r²SCAN predicts that Sc2IrAg (P4/mmm) has a lattice constant a of 3.188 Å, a lattice constant c of 7.180 Å, a density of 8.877 g/cm³ and a mean distance to the nearest neighbour of 2.835 Å.

r²SCAN gives calcium ferrite-type SrIn2O4 (+1.2% strain applied along the [001] axis) a lattice constant a of 9.812 Å, a lattice constant b of 3.266 Å, a lattice constant c of 11.67 Å, a density of 6.772 g/cm³, a mean distance to the nearest neighbour of 2.232 Å and a shortest distance from In to its first shell of neighbours of 2.162 Å. Measurements on SrIn2O4 (Pnma) find a = 9.809, b = 3.265, c = 11.449 Å (diffraction, on the paper's own axes).

r²SCAN gives In4Al2P3Sb3 (P3m1) (-0.8% strain applied along the [11-20] axis) a lattice constant a of 4.319 Å, a lattice constant c of 21.19 Å, a density of 4.741 g/cm³, a mean distance to the nearest neighbour of 2.571 Å, a shortest distance from Al to its first shell of neighbours of 2.364 Å and a longest distance from Al to its first shell of neighbours of 2.669 Å.

r²SCAN gives MgH4O2Cl2 (C2/m) (remark: doubtful: two programs disagree under PBEsol) a lattice constant a of 7.376 Å. Experimentally, it has a = 7.389, b = 8.55, c = 3.649 Å (powder, on the paper's own axes).

r²SCAN predicts that AgCuZnGeTe4 (I-4) ((001) plane strained biaxially by -0.75%) has a lattice constant a of 6.084 Å, a lattice constant c of 12.40 Å, a density of 5.932 g/cm³, a mean distance to the nearest neighbour of 2.604 Å, a shortest distance from Te to its first shell of neighbours of 2.554 Å and a longest distance from Te to its first shell of neighbours of 2.737 Å.

r2SCAN+D3(BJ) predicts that 3R-NbSe2 (R3m) ((0001) plane strained biaxially by -1%) has a lattice constant a of 3.424 Å, a lattice constant c of 19.22 Å, a density of 6.403 g/cm³, a mean distance to the nearest neighbour of 2.589 Å, a shortest distance from Nb to its first shell of neighbours of 2.588 Å and a longest distance from Nb to its first shell of neighbours of 2.592 Å. Experimentally, unstrained NbSe2 (3R, R3m) has a = 3.459 Å. Experimentally, unstrained NbSe2 (4H) has a density of 6.46 g/cm³.

HSE06 predicts that BaAuSi2P3 (P21/m) has a lattice constant a of 4.725 Å, a lattice constant b of 10.44 Å, a lattice constant c of 6.990 Å, a density of 4.875 g/cm³, a mean distance to the nearest neighbour of 2.432 Å and a β of the conventional cell of 107.2 °.

r²SCAN predicts that Sn3Ge5 (R3m) has a lattice constant a of 4.251 Å, a lattice constant c of 42.07 Å, a density of 5.442 g/cm³ and a mean distance to the nearest neighbour of 2.555 Å.

r²SCAN predicts that YFe2SiP (I4mm) has a lattice constant a of 3.871 Å, a lattice constant c of 9.429 Å, a density of 6.103 g/cm³ and a mean distance to the nearest neighbour of 2.368 Å.

r²SCAN predicts that Nb3Co2Cu (P-3m1) (+1% strain applied along the [11-20] axis) has a lattice constant a of 4.291 Å, a lattice constant c of 5.328 Å, a density of 8.934 g/cm³, a mean distance to the nearest neighbour of 2.544 Å, a shortest distance from Cu to its first shell of neighbours of 2.664 Å and a longest distance from Cu to its first shell of neighbours of 2.883 Å.

r²SCAN predicts that Sc3S2 (R-3m) (-1.2% strain applied along the [0001] axis) has a lattice constant a of 3.606 Å, a lattice constant c of 25.98 Å, a density of 3.388 g/cm³, a mean distance to the nearest neighbour of 2.581 Å, a shortest distance from S to its first shell of neighbours of 2.580 Å and a longest distance from S to its first shell of neighbours of 2.584 Å.

PBEsol gives Mn4Al3Si (P4/mmm) ((001) plane strained biaxially by +1.5%) a lattice constant a of 2.881 Å, a lattice constant c of 11.60 Å, a density of 5.671 g/cm³, a mean distance to the nearest neighbour of 2.482 Å, a shortest distance from Si to its first shell of neighbours of 2.393 Å and a longest distance from Si to its first shell of neighbours of 2.393 Å.

r²SCAN predicts that cubic AlP ((111) plane strained biaxially by +3%) has a lattice constant a of 5.563 Å, a density of 2.239 g/cm³, a mean distance to the nearest neighbour of 2.375 Å, a shortest distance from Al to its first shell of neighbours of 2.375 Å, a longest distance from Al to its first shell of neighbours of 2.420 Å and a strain normal to the (111) plane of -1.443 %. Experimentally, unstrained AlP (cubic, F-43m) has a = 5.46 Å and a density of 2.4 g/cm³ (300 K).

HSE06 gives Al2In2PAsSb2 (Fmm2) (+1% strain applied along the [100] axis) a lattice constant a of 8.597 Å, a lattice constant b of 8.622 Å, a lattice constant c of 12.11 Å, a density of 4.686 g/cm³, a mean distance to the nearest neighbour of 2.542 Å and a shortest distance from P to its first shell of neighbours of 2.443 Å.

HSE06+D3 gives SiGeCl4 (Pmn21) ((100) plane strained biaxially by +3%) a lattice constant a of 4.071 Å, a lattice constant b of 6.998 Å, a lattice constant c of 13.54 Å, a density of 2.087 g/cm³, a mean distance to the nearest neighbour of 2.090 Å and a shortest distance from Ge to its first shell of neighbours of 2.146 Å.

HSE06 gives chalcopyrite MgSiAs2 (I-42d) a lattice constant a of 5.920 Å, a lattice constant c of 10.69 Å, a density of 3.585 g/cm³, a mean distance to the nearest neighbour of 2.424 Å and a mean distance from Si to its 4 nearest neighbours of 2.358 Å. In experiments on it, a = 5.908, c = 10.6 Å.